Task: estimate the DFT-PBE result for Ge2Si3 (C2/m) (remark: without LO-TO splitting).
Answer: highest phonon wavenumber at q = 0 (without LO–TO splitting) 485 cm^-1

Task: estimate the DFT (LDA) result for ordered InGa0.5Al0.5O3 (Cm) (remark: without LO-TO splitting).
Answer: highest phonon wavenumber at q = 0 (without LO–TO splitting) 757 cm^-1

Q: What does MACE-MPA-0 (machine-learned potential) give for Ag2Co3 (R-3m) (remark: without LO-TO splitting)?
A: The highest phonon wavenumber at q = 0 (without LO–TO splitting) is 210 cm^-1.

Q: What does DFT-PBE give for a sheet of SnS2 (remark: without LO-TO splitting)?
A: The highest phonon wavenumber at q = 0 (without LO–TO splitting) is 345 cm^-1.

Q: What does MACE-MPA-0 (machine-learned potential) give for Nb1 O6 Sn1 Sr2 (I4/m) (remark: without LO-TO splitting)?
A: The highest phonon wavenumber at q = 0 (without LO–TO splitting) is 522 cm^-1.

Q: What does DFT-PBEsol give for ordered Sn0.125Si0.875 (P-43m) (+1% [110] uniaxial strain) (remark: without LO-TO splitting)?
A: The highest phonon wavenumber at q = 0 (without LO–TO splitting) is 472 cm^-1.

Task: estimate the PBE+D3(BJ) result for ordered Hf0.5Zr0.5S0.5Se1.5 (P3m1) ((0001)-plane biaxial strain: +1.5%, cell clamped out of plane) (remark: without LO-TO splitting).
Answer: highest phonon wavenumber at q = 0 (without LO–TO splitting) 303 cm^-1

Task: estimate the MACE-MPA-0 (machine-learned potential) result for ordered CdS0.75Se0.25 (Pmm2) (ε_biax = +1.6% in the (001) plane) (remark: without LO-TO splitting).
Answer: highest phonon wavenumber at q = 0 (without LO–TO splitting) 262 cm^-1

Task: estimate the DFT-r2SCAN result for CdZnSSe (Pmm2) (remark: without LO-TO splitting).
Answer: highest phonon wavenumber at q = 0 (without LO–TO splitting) 269 cm^-1

Task: estimate the CHGNet 0.3.0 (machine-learned potential) result for Al3 C3 Sc1 (P6_3/mmc) (remark: without LO-TO splitting).
Answer: highest phonon wavenumber at q = 0 (without LO–TO splitting) 705 cm^-1

Task: estimate the SevenNet-0 (machine-learned potential) result for HfWTi2O8 (Pm) (remark: without LO-TO splitting).
Answer: highest phonon wavenumber at q = 0 (without LO–TO splitting) 689 cm^-1

Task: estimate the DFT-PBEsol result for a 2D sheet of Bi1 I1 Te1 (in-plane ε_xx = ε_yy = +1%) (remark: without LO-TO splitting).
Answer: highest phonon wavenumber at q = 0 (without LO–TO splitting) 152 cm^-1

Q: What does PET-OMat-S (machine-learned potential) give for a 2D sheet of Ge1 S1 Se1 (remark: without LO-TO splitting)?
A: The highest phonon wavenumber at q = 0 (without LO–TO splitting) is 353 cm^-1.

Task: estimate the DFT-PBE result for Ga2AlAs2P (I-4m2) (remark: without LO-TO splitting).
Answer: highest phonon wavenumber at q = 0 (without LO–TO splitting) 377 cm^-1

Q: What does DFT-PBE give for a 2D sheet of ordered Hf0.5Zr0.5SSe (in-plane ε_xx = ε_yy = -1%) (remark: without LO-TO splitting)?
A: The highest phonon wavenumber at q = 0 (without LO–TO splitting) is 307 cm^-1.

Q: What does PET-OMat-S (machine-learned potential) give for ordered W0.5Mo0.5O3 (P4/mmm) (remark: without LO-TO splitting)?
A: The highest phonon wavenumber at q = 0 (without LO–TO splitting) is 910 cm^-1.

Q: What does PET-OMat-S (machine-learned potential) give for ordered In0.5Ga0.125Al0.375N (Cm) (remark: without LO-TO splitting)?
A: The highest phonon wavenumber at q = 0 (without LO–TO splitting) is 720 cm^-1.

Task: estimate the GFN1-xTB (tight binding) result for Sn2GeSi (P-4m2) (at 4.5 GPa) (remark: without LO-TO splitting).
Answer: highest phonon wavenumber at q = 0 (without LO–TO splitting) 375 cm^-1

Q: What does DFT-PBE give for Co2 P1 (Fm-3m) (in the Rh2P lattice) (remark: without LO-TO splitting)?
A: The highest phonon wavenumber at q = 0 (without LO–TO splitting) is 244 cm^-1.

Q: What does DFT-PBEsol give for a sheet of HfSeTe (+3% biaxial strain in its plane) (remark: without LO-TO splitting)?
A: The highest phonon wavenumber at q = 0 (without LO–TO splitting) is 197 cm^-1.

Q: What does PET-OMAD-S (machine-learned potential) give for ordered KBeAs0.5Sb0.5 (P-6m2) (remark: without LO-TO splitting)?
A: The highest phonon wavenumber at q = 0 (without LO–TO splitting) is 565 cm^-1.

Q: What does SevenNet-l3i5 (machine-learned potential) give for Ta2WMoP4 (P3m1) (remark: without LO-TO splitting)?
A: The highest phonon wavenumber at q = 0 (without LO–TO splitting) is 404 cm^-1.

Task: estimate the PET-OMAD-S (machine-learned potential) result for C1 Ge3 (P-4m2) (remark: without LO-TO splitting).
Answer: highest phonon wavenumber at q = 0 (without LO–TO splitting) 566 cm^-1

Task: estimate the DFT-PBE result for elpasolite Cs2LiYCl6 (Fm-3m) (at 3 GPa) (remark: without LO-TO splitting).
Answer: highest phonon wavenumber at q = 0 (without LO–TO splitting) 300 cm^-1

Q: What does DFT-PBEsol give for hexagonal LiO (P63/mmc) (remark: without LO-TO splitting)?
A: The highest phonon wavenumber at q = 0 (without LO–TO splitting) is 830 cm^-1.
Experiment gives LiO (P63/mmc) a highest zone-centre phonon of 790 cm⁻¹ (powder, Raman).

Q: What does DFT-PBE give for K2 Li1 Sb1 (Cmcm) (remark: without LO-TO splitting)?
A: The highest phonon wavenumber at q = 0 (without LO–TO splitting) is 440 cm^-1.

Q: What does PET-OMat-S (machine-learned potential) give for ordered In0.4Ga0.6As0.4Sb0.6 (Cm) (remark: without LO-TO splitting)?
A: The highest phonon wavenumber at q = 0 (without LO–TO splitting) is 226 cm^-1.

Q: What does PET-MAD-S 1.6 (machine-learned potential) give for Ge3 Si2 Sn1 (P3m1) (remark: without LO-TO splitting)?
A: The highest phonon wavenumber at q = 0 (without LO–TO splitting) is 402 cm^-1.

Task: estimate the EAM (force field) result for Co1 Fe2 Pd1 (P4/mmm) (ε_biax = -1.5% in the (001) plane) (remark: without LO-TO splitting).
Answer: highest phonon wavenumber at q = 0 (without LO–TO splitting) 288 cm^-1

Task: estimate the DFT-PBE result for half-Heusler HfNiSi (ε_biax = -0.75% in the (001) plane) (remark: without LO-TO splitting).
Answer: highest phonon wavenumber at q = 0 (without LO–TO splitting) 307 cm^-1

Q: What does SevenNet-0 (machine-learned potential) give for LaNbO4 (P-4m2) (on the lattice of YNbO4) (remark: doubtful; without LO-TO splitting)?
A: The highest phonon wavenumber at q = 0 (without LO–TO splitting) is 678 cm^-1.
When unstrained LaNbO4 (monoclinic fergusonite, C2/c) is measured, the highest zone-centre phonon is 803.4 cm⁻¹ (powder, 300 K, Raman spectroscopy).

Task: estimate the PET-OMAD-S (machine-learned potential) result for AlB2-type HfB2 (P6/mmm) (at 8 GPa) (remark: without LO-TO splitting).
Answer: highest phonon wavenumber at q = 0 (without LO–TO splitting) 801 cm^-1